Hf6CrSn2 [P-62m, #189], under biaxial strain of +2.4% in the (10-10) plane by PBEsol -> atomic volume 20.8 Å3/atom
ScNbCoSi2 [C2/m, #12] by r2SCAN -> atomic volume 14.8 Å3/atom
Ni2CoIn2 [P3m1, #156] by PBEsol -> atomic volume 15.3 Å3/atom
Y5CN4 [I4/m] by PET-OMAD-S (machine-learned potential) -> atomic volume 14.6 Å3/atom
V3Ta5 [P4/mmm, #123] by PET-OMat-S (machine-learned potential) -> atomic volume 16.5 Å3/atom
iron trigallide [P42/mnm, #136], -1.5% [100] uniaxial strain by HSE06 -> atomic volume 15.4 Å3/atom [expt.: unstrained FeGa3 (P42/mnm): volume = 16.07 Å³/atom (diffraction)]
Y3Ni2MnAl3 [P-62m, #189] by PBEsol -> atomic volume 18.0 Å3/atom
CO2 [Pbcn], at 8 GPa by r²SCAN+D3(BJ) -> atomic volume 10.4 Å3/atom [expt.: CO2 (Pa-3) at ambient pressure: volume = 14.82 Å³/atom (150 K, diffraction)]
ordered TiW0.5Mo0.5S4 [Pmm2, #25] by r²SCAN+rVV10 -> atomic volume 18.7 Å3/atom
MnFe3 [R-3m], -1.2% uniaxial strain along [0001] by MEAM (force field) -> atomic volume 11.8 Å3/atom
D03 triiron silicide, -2.4% [001] uniaxial strain by PBEsol -> atomic volume 10.5 Å3/atom [expt.: unstrained Fe3Si (Fm-3m): volume = 11.24 Å³/atom (diffraction)]
ordered Mg0.25Cd0.5Zn0.25Te [R3m, #160], 40% unlike-species pairs, R3m ordering by r2SCAN -> atomic volume 33.1 Å3/atom
P13C2 [R-3m, #166] by PET-MAD-S 1.6 (machine-learned potential) -> atomic volume 18.0 Å3/atom
Cu9AuSn2 [P4/mmm] by PET-OMat-S (machine-learned potential) -> atomic volume 14.1 Å3/atom
tellurium [R-3, #148] by LDA (remark: doubtful: it relaxed to a cell whose proportions differ from the given one's by over 8%) -> atomic volume 32.1 Å3/atom [expt.: Te (P3121): volume = 33.94 Å³/atom (diffraction)]
UPt2Al3 [P6/mmm, #191] by rMS-RPBEl (remark: not the ground state) -> atomic volume 17.3 Å3/atom
strontium orthostannate [P42/ncm, #138], under biaxial strain of +3.6% in the (001) plane by rigid-ion Morse (force field) -> atomic volume 15.7 Å3/atom
Nb3Ru4Ni [I4/mmm, #139] by PET-OMat-S (machine-learned potential) -> atomic volume 15.3 Å3/atom
Be3CdZn3S7 [R3m, #160] by PBEsol -> atomic volume 17.8 Å3/atom
ordered Cd0.5Zn0.5Se [Pmc21, #26] by PBEsol -> atomic volume 25.0 Å3/atom
anti-CdCl2-type Cs2O [R-3m], -1.5% biaxial strain in the (0001) plane by PET-OMat-S (machine-learned potential) -> atomic volume 35.6 Å3/atom [expt.: unstrained Cs2O (R-3m): volume = 33.10 Å³/atom (diffraction)]
monoclinic ferrocene (C10H10Fe), at 1 GPa by HSE06+D3(BJ) -> atomic volume 8.3 Å3/atom
Ba2Pt2Au2BiAsSb2 [Pm, #6] by PBEsol -> atomic volume 24.3 Å3/atom
Zr4Cu3Ni5Sn4 [P-43m, #215] by vdW-DF2 -> atomic volume 17.4 Å3/atom
ε-manganese, calculated at 10 GPa from an initial hcp cell by LDA -> atomic volume 9.8 Å3/atom [expt.: Mn (I-43m) at ambient pressure: volume = 12.20 Å³/atom (diffraction)]
In4N2AsSb [Pmm2, #25] by TM -> atomic volume 22.3 Å3/atom
Zr3NbMg2C2 [P3m1, #156] by HSE06 -> atomic volume 18.1 Å3/atom
Ni2Pd2In5Bi [P3m1] by HSE06 -> atomic volume 19.6 Å3/atom
ordered GeS0.25Te0.75 [R3m, #160], under biaxial strain of +0.5% in the (0001) plane by HSE06 -> atomic volume 26.4 Å3/atom
Mn2ZnGa [P4/mmm, #123] by r2SCAN -> atomic volume 13.8 Å3/atom
NbW5Mo2 [I4/mmm, #139] by r2SCAN -> atomic volume 16.0 Å3/atom
Cd2SnZnO4 [Imm2, #44] by MACE-MPA-0 (machine-learned potential) -> atomic volume 18.3 Å3/atom